Calculated properties

LDA predicts that MoAsI in Pnma, No. 62 (at 6 GPa) has an electronic density of states near the Fermi level (within about 0.4 eV) of 0.525 states/eV per atom.

PBE+D3(BJ) gives AlB7N6P2 in Pm an electronic density of states near the Fermi level (within about 0.4 eV) of 0.117 states/eV per atom.

PBEsol predicts that the Nb-Co compound NbCo in Pm-3m, No. 221 has an electronic density of states near the Fermi level (within about 0.4 eV) of 1.144 states/eV per atom, an ω_max(Γ) of the simulation cell of 205.9 1/cm and a highest spin magnetic moment among all atomic sites of 1.125 μ_B.

PBEsol gives the Hf-Mn-Sn compound HfMn6Sn6 in P6/mmm, No. 191 (uniaxial [0001] strain of +0.75%) an electronic density of states near the Fermi level (within about 0.4 eV) of 0.550 states/eV per atom, an electron spin polarization in an energy window around EF of -2.62 %, a highest spin magnetic moment among all atomic sites of 2.269 μ_B, a strain energy of 0.616 meV per atom and a longitudinal stress in uniaxial tension (+) or compression (−) of 1.864 GPa. In experiments on unstrained HfMn6Sn6 (P6/mmm), the ordered moment is 2.18 μB (powder, for Mn, 2 K, neutron diffraction).

AM05 predicts that PtCo2NiSi8 (platinum cobalt nickel silicide) in R3m, No. 160 has an electronic density of states near the Fermi level (within about 0.4 eV) of 0.229 states/eV per atom.

PBEsol gives VMoCo2Si2 (vanadium molybdenum cobalt silicide) in Pmn2_1, No. 31 an electronic density of states near the Fermi level (within about 0.4 eV) of 0.737 states/eV per atom.

r²SCAN predicts that Co3GeSnS2 in R-3m, No. 166 (FM state) has an electronic density of states near the Fermi level (within about 0.4 eV) of 0.370 states/eV per atom, an electron spin polarization in an energy window around EF of 53.19 % and a highest spin magnetic moment among all atomic sites of 0.406 μ_B.

PBEsol gives Co4V2TiZrSi4 in Pm, No. 6 (under biaxial strain of -1% in the (001) plane) an electronic density of states near the Fermi level (within about 0.4 eV) of 0.806 states/eV per atom.

PBEsol gives Ca3NbO4 (calcium niobium oxide) in Pm-3m, No. 221 (remark: doubtful) an electronic density of states near the Fermi level (within about 0.4 eV) of 0.381 states/eV per atom.

PW91 gives Bi2Se in P-3m1 (+2.4% biaxial strain in the (10-10) plane, other dimensions held) (remark: doubtful) an electronic density of states near the Fermi level (within about 0.4 eV) of 0.449 states/eV per atom.

RPBE gives SnMoS4 (tin molybdenum sulfide) in P2_1/m, No. 11 ((001) plane strained biaxially by -1.5%, remaining dimensions unchanged) an electronic density of states near the Fermi level (within about 0.4 eV) of 0.233 states/eV per atom.

LDA predicts that hP12-WB2 (under biaxial strain of -0.8% in the (10-10) plane) has an electronic density of states near the Fermi level (within about 0.4 eV) of 0.253 states/eV per atom, a strain energy of 2.847 meV per atom and a half-trace of the in-plane stress tensor (compression negative) of -6.679 GPa.

vdW-DF-cx gives InCuO in P2/c an electronic density of states near the Fermi level (within about 0.4 eV) of 0.236 states/eV per atom.

PBEsol gives HfZr5N6 in P-6m2 (-1% biaxial strain in the (10-10) plane) an electronic density of states near the Fermi level (within about 0.4 eV) of 0.255 states/eV per atom, a strain energy of 4.565 meV per atom and a half-trace of the in-plane stress tensor (compression negative) of -6.117 GPa.

r2SCAN+rVV10 gives Mo3NbSe4Te4 in P3m1, No. 156 (remark: doubtful) an electronic density of states near the Fermi level (within about 0.4 eV) of 0.276 states/eV per atom.

PBEsol predicts that Si6C in R3m, No. 160 (uniaxial [11-20] strain of -2.25%) has an electronic density of states near the Fermi level (within about 0.4 eV) of 0.128 states/eV per atom, a strain energy of 3.520 meV per atom and a longitudinal stress in uniaxial tension (+) or compression (−) of -3.002 GPa.

rVV10 predicts that cubic PdS2 has an electronic density of states near the Fermi level (within about 0.4 eV) of 0.589 states/eV per atom, an elastic tensor component C11 of 83.77 GPa, an elastic tensor component C12 of 95.79 GPa and an elastic tensor component C44 of 30.42 GPa.

LDA predicts that W2V2Se3Te5 in P3m1 (no spin) (remark: doubtful) has an electronic density of states near the Fermi level (within about 0.4 eV) of 0.510 states/eV per atom.

PBE predicts that Fe2SnSi (iron tin silicide) in P-6m2, No. 187 has an electronic density of states near the Fermi level (within about 0.4 eV) of 0.838 states/eV per atom, an electron spin polarization in an energy window around EF of -52.45 % and a highest spin magnetic moment among all atomic sites of 1.363 μ_B.

PBEsol gives RuV3O8 (ruthenium vanadium oxide) in Cmmm, No. 65 (uniaxially strained by -1.5% along [001], zero transverse strain) an electronic density of states near the Fermi level (within about 0.4 eV) of 0.540 states/eV per atom, an electron spin polarization in an energy window around EF of 32.84 % and a highest spin magnetic moment among all atomic sites of 0.449 μ_B.

PBE gives InAg3O2 in Pmma (remark: doubtful: the average over energy may be far from the value at the Fermi level itself, and can even change the other way) an electronic density of states near the Fermi level (within about 0.4 eV) of 0.169 states/eV per atom.

PBE predicts that NbRu4MoC6 (niobium ruthenium molybdenum carbide) in P-6m2, No. 187 has an electronic density of states near the Fermi level (within about 0.4 eV) of 0.523 states/eV per atom.

LDA predicts that FeO (iron oxide) in I-4m2, No. 119 has an electronic density of states near the Fermi level (within about 0.4 eV) of 1.107 states/eV per atom and a highest spin magnetic moment among all atomic sites of 2.235 μ_B. As measured, FeO (Fm-3m) has an ordered moment of 4.03 μB (for Fe, for the composition Fe₀.₉₉O, at 8 K, by neutron diffraction, on a powder).

LDA gives Ru2CoPdSi8 (ruthenium cobalt palladium silicide) in R3m, No. 160 an electronic density of states near the Fermi level (within about 0.4 eV) of 0.368 states/eV per atom.